First-principles data

Within r²SCAN, CrIrSe4 (space group P2/m, monoclinic) is found to have a largest atomic moment of 2.61 μB, a magnetisation of 0.17 T, a size of the spin polarisation at Fermi level of 26 % and a lead of parallel spins over the best other order of 24 meV per magnetic atom.
Within r2SCAN+rVV10, ScAg2Zn3 (space group P4/mmm) (remark: the magnetic order is undecided) is found to have a largest atomic moment of 0.12 μB, a magnetisation of 0.02 T, a size of the spin polarisation at Fermi level of 28 % and a lead of parallel spins over the best other order of 1 meV per magnetic atom.
Within r²SCAN, NiCr2Se2S2 (space group C2/m, monoclinic) is found to have a largest atomic moment of 2.70 μB, a magnetisation of 0.00 T and a lead of parallel spins over the best other order of -43.7 meV per magnetic atom.
MoN2H (space group P3m1, trigonal) was studied in r²SCAN (remark: the magnetic order is undecided), where its largest atomic moment equals 0.07 μB, its magnetisation equals 0.06 T, its size of the spin polarisation at Fermi level equals 2 % and its lead of parallel spins over the best other order equals 1 meV per magnetic atom.
LaTcPO (space group P4/nmm, tetragonal) was studied in r²SCAN (remark: the magnetic order is undecided), where its largest atomic moment equals 0.20 μB, its magnetisation equals 0.00 T, its size of the spin polarisation at Fermi level equals 0.0 % and its lead of parallel spins over the best other order equals 0.0 meV per magnetic atom.
Within r²SCAN, Sr2Nb2O5 (space group P4/mmm, tetragonal) is found to have a largest atomic moment of 0.61 μB, a magnetisation of 0.00 T, a size of the spin polarisation at Fermi level of 0.0 % and a lead of parallel spins over the best other order of -14 meV per magnetic atom.
Within r²SCAN, ThBeB (space group P-6m2, hexagonal) is found to have a largest atomic moment of 0.17 μB, a magnetisation of 0.15 T and a size of the spin polarisation at Fermi level of 32 %.
LiTi2Ga (space group Fm-3m, cubic) was studied in r²SCAN, where its largest atomic moment equals 0.93 μB, its magnetisation equals 0.00 T, its size of the spin polarisation at Fermi level equals 0.0 % and its lead of parallel spins over the best other order equals -27 meV per magnetic atom.
fergusonite CeNbO4 was studied in r²SCAN (remark: the magnetic order is undecided), where its largest atomic moment equals 0.94 μB, its magnetisation equals 0.14 T and its lead of parallel spins over the best other order equals 0.0 meV per magnetic atom.
Zr5AlC3H (space group P3m1, trigonal) was studied in r²SCAN, where its largest atomic moment equals 0.09 μB, its magnetisation equals 0.05 T and its size of the spin polarisation at Fermi level equals 48 %.
CoNi2ZnN (space group P4/mmm) was studied in r²SCAN, where its largest atomic moment equals 1.37 μB, its magnetisation equals 0.40 T, its size of the spin polarisation at Fermi level equals 6 % and its lead of parallel spins over the best other order equals 59 meV per magnetic atom.
Within PBEsol, BaFe2N2 (space group Ibam, orthorhombic) is found to have a largest atomic moment of 0.58 μB, a magnetisation of 0.00 T, a size of the spin polarisation at Fermi level of 0.0 % and a lead of parallel spins over the best other order of -13 meV per magnetic atom.
UFe2SiC (space group Cmcm, orthorhombic) was studied in PBEsol, where its largest atomic moment equals 0.66 μB, its magnetisation equals 0.14 T, its size of the spin polarisation at Fermi level equals 23 % and its lead of parallel spins over the best other order equals 7 meV per magnetic atom.
Tl2Cu2TiTe4 (space group C2/m, monoclinic) was studied in r2SCAN+rVV10, where its largest atomic moment equals 0.27 μB, its magnetisation equals 0.00 T, its size of the spin polarisation at Fermi level equals 0.0 % and its lead of parallel spins over the best other order equals -4.6 meV per magnetic atom.
Within r²SCAN, Ti3AuO (space group Pm-3m, cubic) is found to have a largest atomic moment of 0.40 μB and a size of the spin polarisation at Fermi level of 57 %.
NiCoF6 (space group R-3) was studied in r2SCAN+U, where its largest atomic moment equals 1.71 μB, its magnetisation equals 0.40 T and its lead of parallel spins over the best other order equals 13 meV per magnetic atom.
Within r²SCAN, YCd2 (space group P6/mmm, hexagonal) (remark: the magnetic order is undecided) is found to have a largest atomic moment of 0.08 μB, a magnetisation of 0.02 T, a size of the spin polarisation at Fermi level of 21 % and a lead of parallel spins over the best other order of 1 meV per magnetic atom.
Within r2SCAN+U, NaFeF3 (space group Cc, monoclinic) is found to have a largest atomic moment of 3.43 μB, a magnetisation of 0.00 T and a lead of parallel spins over the best other order of -25 meV per magnetic atom. In the lab, NaFeF3 (Pnma) shows an ordered moment of 4.246 μB (for Fe, 2 K, neutron powder diffraction).
Within r²SCAN, RbIrO3 (space group Cmcm) is found to have a largest atomic moment of 0.31 μB, a magnetisation of 0.01 T, a size of the spin polarisation at Fermi level of 5 % and a lead of parallel spins over the best other order of -13 meV per magnetic atom.
ThFe3Co2 (space group P6/mmm, hexagonal) was studied in r²SCAN, where its largest atomic moment equals 2.79 μB, its magnetisation equals 1.31 T, its size of the spin polarisation at Fermi level equals 60 % and its lead of parallel spins over the best other order equals 113 meV per magnetic atom.
Within r²SCAN, Ba3Ag2Ge2Te (space group R-3m) is found to have a largest atomic moment of 0.11 μB, a magnetisation of 0.03 T and a size of the spin polarisation at Fermi level of 64 %.
Tb2CuO4 (space group I4/mmm, tetragonal) was studied in r²SCAN (remark: 4f moments left out), where its largest atomic moment equals 0.48 μB, its magnetisation equals 0.00 T and its lead of parallel spins over the best other order equals -48 meV per magnetic atom.
Within r²SCAN, V6AlGe (space group Pm-3) is found to have a largest atomic moment of 0.29 μB, a magnetisation of 0.26 T and a size of the spin polarisation at Fermi level of 25 %.
Within r2SCAN+rVV10, KCrH3 (space group Pm-3m) is found to have a largest atomic moment of 2.98 μB, a magnetisation of 0.80 T, a size of the spin polarisation at Fermi level of 100 % and a lead of parallel spins over the best other order of 118.7 meV per magnetic atom.